Calculated properties

Na2MgCd (P63/mmc, hexagonal), under uniaxial strain of +1.5% in the [1-100] direction | MACE-MPA-0 (machine-learned potential) | E_strained − E_unstrained 0.498 meV atom⁻¹ | uniaxial stress σ (positive in tension) 0.361 GPa
θ-Ni2Si (P63/mmc) | DFT (PBEsol) (remark: doubtful: it includes the strain energy of another functional's geometry) | formation enthalpy -0.59 eV/atom; vs lab value: Ni2Si (Pnma): formation enthalpy -141 kJ/mol (thermochemical value of Oelsen and Samson-Himmelstjerna)
HfTi2TaSi8 (Pm), at 4 GPa | PET-MAD-S 1.6 (machine-learned potential) | atomic volume 14.3 Å³ per atom
K2Te3 (Pnma, orthorhombic), [010]–[001] shear strain: +1.2% | PET-OMat-S (machine-learned potential) | E_strained − E_unstrained 0.110 meV atom⁻¹ | shear stress σs 0.068 GPa